Computed values

K<sub>2</sub>CrMnH<sub>7</sub> [Pca2<sub>1</sub>] | r²SCAN | volume: 14.0 Å3/atom
CuNiPtO<sub>4</sub> [P4<sub>1</sub>22] | r2SCAN+U | volume: 10.7 Å3/atom
PdAgGa2 [C2/m] | r²SCAN | volume: 16.5 Å3/atom
NdNiSb [F-43m] | r²SCAN | volume: 22.8 Å3/atom
YCrNbO<sub>6</sub> [P4/nmm] | r2SCAN+U | volume: 12.1 Å3/atom
Ge [P2<sub>1</sub>] | r²SCAN | volume: 20.9 Å3/atom [expt.: Ge (Fd-3m): volume = 22.63 Å³/atom (diffraction)]
monoclinic Se [P2<sub>1</sub>/c], no spin | r2SCAN+rVV10 | volume: 29.7 Å3/atom [expt.: Se (P21/c): volume = 30.13 Å³/atom (diffraction)]
LiMnOs3 [P-3m1] | r²SCAN | volume: 14.4 Å3/atom
RaFe<sub>2</sub>O<sub>3</sub>(OH)<sub>2</sub>·9H<sub>2</sub>O [P-1] | r2SCAN+U+rVV10 | volume: 8.9 Å3/atom
V<sub>2</sub>NiSb<sub>2</sub> [P-6m2] | r²SCAN | volume: 17.9 Å3/atom
TiF<sub>2</sub> [P-31m] | r2SCAN+U | volume: 13.1 Å3/atom [expt.: TiF2 (Fm-3m): volume = 11.42 Å³/atom (diffraction)]
FeV(BO3)2 [P2/c] | r2SCAN+U | volume: 9.0 Å3/atom
CoZrRuO<sub>6</sub> [P312] | r2SCAN+U | volume: 10.7 Å3/atom
Ti2MoCr [Pmma] | r²SCAN | volume: 15.5 Å3/atom
CuSe<sub>4</sub>S<sub>2</sub>Br<sub>2</sub> [P-1] | r2SCAN+rVV10 | volume: 25.2 Å3/atom
Ru<sub>4</sub>B [P-6m2] | r²SCAN | volume: 12.2 Å3/atom
TiP2 [P4/nmm] | r2SCAN+rVV10 | volume: 14.2 Å3/atom
BaPt<sub>3</sub>Zn<sub>2</sub>P<sub>2</sub> [P-3m1] | r²SCAN | volume: 20.9 Å3/atom
CrNbVO<sub>6</sub> [P-42<sub>1</sub>m] | r2SCAN+U | volume: 10.5 Å3/atom
Na<sub>2</sub>VMnH<sub>6</sub> [Fm-3m] | r²SCAN | volume: 10.3 Å3/atom
V<sub>2</sub>WO<sub>7</sub> [P2<sub>1</sub>/c] | r2SCAN+U+rVV10 | volume: 10.8 Å3/atom
Ti3VMn2C [P4/mmm] | r²SCAN | volume: 13.6 Å3/atom
HgZn2O3 [Cc] | r2SCAN+rVV10 | volume: 13.1 Å3/atom
Si2O3(SO3) [C2/m] | r2SCAN+rVV10 | volume: 13.3 Å3/atom
BeNiHfS4 [Pnma], no spin | r2SCAN+rVV10 | volume: 17.6 Å3/atom
MgTi<sub>4</sub>Fe<sub>2</sub> [I4/mmm] | r²SCAN | volume: 15.9 Å3/atom
In<sub>3</sub>Al<sub>2</sub>N<sub>5</sub> [Pna2<sub>1</sub>] | r²SCAN | volume: 13.2 Å3/atom
Li<sub>4</sub>HgNiO<sub>3</sub> [P4/mmm] | r²SCAN | volume: 10.5 Å3/atom
LaPdGe [Pnma] | r²SCAN | volume: 22.1 Å3/atom
MnIr<sub>3</sub>Sn<sub>2</sub> [C2/m] | r²SCAN | volume: 16.3 Å3/atom
CuNi<sub>3</sub>O<sub>4</sub> [C2/m] | r2SCAN+U | volume: 9.3 Å3/atom
La<sub>5</sub>YGe<sub>4</sub> [I-4] | r²SCAN | volume: 29.8 Å3/atom